Calculated properties

| Formula | Space group | Case | Method | Remark | Result | experiment |
|---|---|---|---|---|---|---|
| Pd5SiAs | P4/mmm | - | HSE06 hybrid DFT | - | calculated band gap 0.00 eV | - |
| ordered Sn0.4Ge0.2Si0.4 | R-3m | (0001) plane strained biaxially by -1.6% | DFT-LDA | - | calculated band gap 0.00 eV | - |
| MoNa2O2Se2 | C2/c | - | r2SCAN meta-GGA | doubtful | hole mass (harmonic mean over directions) 1.308 m_e | - |
| FeAlB2O6 | R-3 | - | HISS | not the ground state | volume 8.3 Å³ per atom | - |
| ZnAuRuZr | Pmmm | - | HSE06 hybrid DFT | - | calculated band gap 0.00 eV | - |
| orthorhombic tridymite (silica) | C2221 | under 1.5 GPa pressure | r²SCAN-L | - | calculated smallest direct gap 6.063 eV | SiO2 (P42/mnm) at ambient pressure: optical gap = 8.75 eV (single crystal, 290 K, optical absorption threshold) |
| Ca3Sr2La | P4/mmm | - | DFT (PBEsol) | doubtful | resistivity at 300 K 158.0 μΩ cm | - |
| VWS3Te | P3m1 | - | PBEsol+SOC | - | net moment 0.11 μB per atom | - |
| RbKGeAs2 | Ima2 | - | r2SCAN meta-GGA | - | volume 32.4 Å³ per atom | - |
| aluminum niobate | I-4m2 | - | TASK | - | hole mass (harmonic mean over directions) 2.946 m_e | - |
| TiAu2 | I4/mmm | - | AM05 | - | density of states within about 0.2 eV of the Fermi level 0.721 states/eV per atom; mean Fermi velocity 1.852 10⁵ m/s; spin polarisation near the Fermi level 19.17 %; largest spin moment on one atom 0.199 μB | - |
| Al3PtMoTi | Amm2 | - | OFR2 | - | volume 14.9 Å³ per atom | - |
| ordered WS1.5Te0.5 | P3m1 | uniaxially strained by -1% along [11-20] | TASK | - | calculated band gap 0.56 eV | - |
| ZnCaSi | P63/mmc | - | DFT (PBEsol) | - | energy of formation -0.48 eV per atom | - |
| ZnSnF6 | R-3 | - | M06-2X | - | calculated smallest direct gap 8.107 eV | - |
| ZnPd2MgCa | I-4m2 | - | AM05 | doubtful: it includes the strain energy of another functional's geometry | energy of formation -0.49 eV per atom | - |
| ZrIn2N2 | R-3m | - | vdW-DF3-opt2 | - | volume 17.7 Å³ per atom | - |
| InAl2P2N | Imm2 | - | HSE06 hybrid DFT | - | calculated smallest direct gap 1.777 eV | - |
| Mo4ZnGeC2 | P-6m2 | - | rSCAN | - | volume 13.2 Å³ per atom | - |
| palladium dioxide | R-3m | - | DFT-LDA | - | mean electron mass 0.83 electron masses | - |
| zinc aluminate spinel | Fd-3m | (110) plane strained biaxially by -3%, remaining dimensions unchanged | r2SCAN meta-GGA | - | calculated smallest direct gap 5.105 eV | - |
| Mn2SrH6 | P6/mmm | - | HSE06 hybrid DFT | - | energy of formation -0.24 eV per atom | - |
| carbon | Fd-3m | uniaxially strained by +2.4% along [111] | LCBOP (force field) | - | energy relative to the unstrained cell 11.83 meV/atom; uniaxial stress, positive in tension 27.90 GPa | - |
| palmierite-type Nb2Ba3O8 | - | - | r2SCAN meta-GGA | without LO-TO splitting | top optical phonon 856 cm⁻¹ | - |
| CO2 | P42/mnm | at 2 GPa | r²SCAN+D3(BJ) | without LO-TO splitting | top optical phonon 2374 cm⁻¹ | CO2 (alpha-CO2 (cubic), Pa-3): highest zone-centre phonon = 2344 cm⁻¹ (film, 65 K, infrared transmission spectroscopy) |
| In2Cu3Mg | P-3m1 | - | MACE-MPA-0 (machine-learned potential) | - | volume 16.6 Å³ per atom | - |
| SrZnO2 | R-3m | at 3 GPa | PET-OMAD-S (machine-learned potential) | without LO-TO splitting | top optical phonon 779 cm⁻¹ | - |
| Ag2SiS3 | P21/c | - | r2SCAN meta-GGA | - | volume 21.5 Å³ per atom | - |
| Ge5S2Se3 | I4/mmm | - | r2SCAN meta-GGA | - | volume 21.2 Å³ per atom | - |
| Ni2Rb3CsO4 | Amm2 | - | r²SCAN+rVV10 | - | largest spin moment on one atom 1.315 μB; energy of mixing from Cs2NiO2 and Rb2NiO2 in the I4/mmm structure 8.373 meV/atom | - |
| ordered Si0.5Ge0.5 | R-3m | (0001) plane strained biaxially by +0.75% | GFN1-xTB (tight binding) | - | energy relative to the unstrained cell 1.277 meV/atom; mean in-plane stress, positive in tension 1.170 GPa | - |
| AlYLaAg | F-43m | at the lattice parameters of MgLaYAl | HISS | - | density of states within about 0.2 eV of the Fermi level 0.594 states/eV per atom; mean Fermi velocity 3.310 10⁵ m/s | - |